DFT results

[PBEsol] V6PtIn (Pm-3, no. 200), neutral In vacancy defect, 32-atom cell: density of states within about 0.4 eV of the Fermi level = 1.286 states/eV per atom
[HSE06] rock-salt PbS, Ir atom occupying a Pb lattice site, 25% Ir: theoretical gap between filled and empty levels = 0.000 eV
[r²SCAN] ordered Ta2Se1.5S1.5 (Pm, no. 6): mean distance from Ta to its 6 nearest neighbours = 2.597 Å
[LDA] Zn2In3 (P4/mbm), (100) surface, 14.4 Å film: surface energy = 0.81 J/m²
[MS-B86bl] Ag2CrO2(10-10) surface (P-3m1, no. 164), 7.6 Å film: density of states within about 0.2 eV of the Fermi level = 0.319 states/eV per atom, spin polarisation near the Fermi level = 71.19 %, largest spin moment on one atom = 2.831 μB
[r²SCAN] Bi2O3 (Pbcn): lattice constant a = 12.10 Å, lattice constant b = 5.281 Å, lattice constant c = 5.511 Å
[PET-OMAD-S (machine-learned potential)] ordered Hf2Zr1.5Ti1.5Cu (R-3m, no. 166): volume = 18.9 Å³ per atom
[SOGGA11] CoSiGe (F-43m, no. 216): density of states within about 0.4 eV of the Fermi level = 0.512 states/eV per atom, energy of mixing from CoSi2 and CoGe2 in the Fm-3m structure = 39.08 meV/atom
[r²SCAN] ordered Mg0.8Zn0.2Ag(110) surface (P4/mmm, no. 123), 4.6 Å film: density of states within about 0.2 eV of the Fermi level = 0.467 states/eV per atom
[MS-PBEl] RuIr5 (Cmmm, no. 65): density of states within about 0.4 eV of the Fermi level = 0.856 states/eV per atom
[HSEsol] ordered Mg0.25Hg0.75Te(11-20) surface (R3m, no. 160), 6.9 Å film: theoretical smallest direct gap = 1.649 eV
[LDA] Mg2Pt4AlSi3 (P-4m2, no. 115), neutral Pt vacancy defect (site 1 of 3), 40-atom cell: density of states within about 0.4 eV of the Fermi level = 0.419 states/eV per atom
[OFR2] MgGa5 (R32, no. 155), neutral Ga-on-Mg antisite defect, 24-atom cell, Ga-rich (remark: doubtful: it includes the strain energy of another functional's geometry): formation energy = 0.83 eV
[HISS] Rb2Cd2SSe2 (C2/m), (110) surface, 8.1 Å film: theoretical band gap = 3.07 eV
[r²SCAN] ZrP2O7 (Pnnm, no. 58): volume = 15.7 Å³ per atom [experimental value: ZrP2O7 (Pbca): volume 14.01 Å³/atom (diffraction)]
[HSE06] CsF2 (I4/mmm), K substituting for Cs, 12.5% K (remark: doubtful: this method may have relaxed the cell to another structure than the given one): density of states within about 0.4 eV of the Fermi level = 0.464 states/eV per atom